Mg$_2$Cd$_2$Se$_3$Te (space group #156); SevenNet-0+D3(BJ) (machine-learned potential); volume: 28.9 Å³/atom
ordered In0.25Ga0.25Al0.5N (space group Cm, no. 8), +2.4% axial strain in the [010] direction; GGA-PBEsol; energy relative to the unstrained cell: 5.122 meV/atom; uniaxial stress, positive in tension: 5.803 GPa
AuCu3Sn4 (space group P2/m); vdW-DF-cx; formation energy: 0.00 eV/atom
GdYO2 (space group R3m); MACE-MPA-0 (machine-learned potential); lowest optical phonon at the zone centre (negative if imaginary): 77.51 cm⁻¹
Mo6SbTe8 (space group R-3); PW91; density of states within about 0.4 eV of the Fermi level: 0.443 states/eV per atom
Mg$_2$SnSiN$_4$ (space group #5); revTPSS; calculated band gap: 2.05 eV
In$_2$Bi (space group #194); r²SCAN (remark: doubtful); density of states within about 0.2 eV of the Fermi level: 0.354 states/eV per atom
ZrSe (space group Fm-3m), on the lattice of TbSe; GGA-PBEsol; mean distance to the nearest neighbour: 2.870 Å; mean distance from the Zr site to its 6 nearest neighbours: 2.870 Å
Sr$_2$ZrSnO$_6$ (space group #99); DFT-LDA; calculated band gap: 2.41 eV
Ga$_2$AlAs$_3$ (space group #44); PBE+D3(BJ); calculated band gap: 0.89 eV
In$_6$Se$_5$S, freestanding sheet; GLLB-SC; calculated band gap: 2.62 eV
Li$_8$VO$_6$ (space group #148), (0001) in-plane biaxial strain of +2%; GGA-PBE; largest spin moment on one atom: 0.974 μB; energy relative to the unstrained cell: 3.992 meV/atom; mean in-plane stress, positive in tension: 4.127 GPa
ZnPb$_2$SnO$_5$ (space group #156), (0001) in-plane biaxial strain of +1.6%; rev-vdW-DF2; volume: 16.2 Å³/atom
Cu3Cl2Br (space group I4/mmm); GGA-PBEsol (remark: without LO-TO splitting); highest zone-center phonon: 211 cm-1
HfZrS$_4$, freestanding sheet, uniaxial ε = +1.6% along the shortest lattice translation; MACE-MPA-0 (machine-learned potential) (remark: without LO-TO splitting); highest zone-center phonon: 310 cm-1
TiS (space group P63/mmc), +1.5% biaxial strain in the (0001) plane; r²SCAN (remark: without LO-TO splitting); highest zone-center phonon: 344 cm-1
rutile SnO$_2$; GGA-PBE; volume: 12.5 Å³/atom [experiment: volume = 11.91 Å³/atom (diffraction)]
Mo$_7$CrN$_8$ (space group #8), (001) in-plane biaxial strain of -1.5%; DFT-LDA; density of states within about 0.4 eV of the Fermi level: 0.453 states/eV per atom
CdI$_2$, freestanding sheet; PBE+D2; ionization potential: 6.27 eV
infinite-layer CaFeO$_2$ (space group #123); GGA-PBEsol; magnetic moment: 0.77 μB/atom
MgZn$_2$O$_3$ (space group #25); HSE06@PBE; calculated band gap: 3.03 eV [experiment: MgZn2O3 (alloy, P63mc): band gap = 3.99 eV (film, optical transmission)]
MgBi$_2$TiO$_6$ (space group #146); DFT-LDA (remark: doubtful); hole mass (harmonic mean over directions): 2.034 m_e
NbO2 (space group I41/amd), +3% uniaxial strain along [001], other dimensions held; GGA-PBEsol; density of states within about 0.2 eV of the Fermi level: 0.261 states/eV per atom; energy relative to the unstrained cell: 8.145 meV/atom; uniaxial stress, positive in tension: 7.727 GPa
Na$_3$BiSe$_3$ (space group #198); PET-OMAD-S (machine-learned potential); lowest optical phonon at the zone centre (negative if imaginary): 36.08 cm⁻¹
V$_6$FeNi (space group #200); optB88-vdW; volume: 12.6 Å³/atom
BaZrIn6 (space group P4/mmm); GGA-PBEsol; density of states within about 0.2 eV of the Fermi level: 0.482 states/eV per atom
SnSiO$_4$ (space group #5), (001) in-plane biaxial strain of -1%; GGA-PBE; energy relative to the unstrained cell: 0.870 meV/atom; mean in-plane stress, positive in tension: -0.484 GPa
WC-type VC; r²SCAN; calculated band gap: 0.00 eV [experiment: VC (NaCl type, Fm-3m): band gap = 0 eV (a metal, no gap)]
RuNiCu (space group #107); GGA-PBEsol; resistivity times mean free path, ρλ (mean over directions): 6.038 10⁻¹⁶ Ω m²; resistivity times mean free path, ρλ (in the basal plane): 5.259 10⁻¹⁶ Ω m²; resistivity times mean free path, ρλ (along c): 8.581 10⁻¹⁶ Ω m²; Poisson's ratio (Hill average): 0.321; longitudinal speed of sound in a polycrystal: 5.831 km/s; transverse speed of sound in a polycrystal: 2.991 km/s
GaAlNAs (space group P3m1); DFT-LDA; density of states within about 0.2 eV of the Fermi level: 0.149 states/eV per atom
MnZnCr$_4$O$_8$ (space group #119); r²SCAN; magnetic moment: 0.00 μB/atom
Na$_2$NdMnP$_2$ (space group #15); GGA-PBE; lattice constant a: 14.98 Å; lattice constant b: 6.186 Å; lattice constant c: 13.76 Å; β of the conventional cell: 117.3 °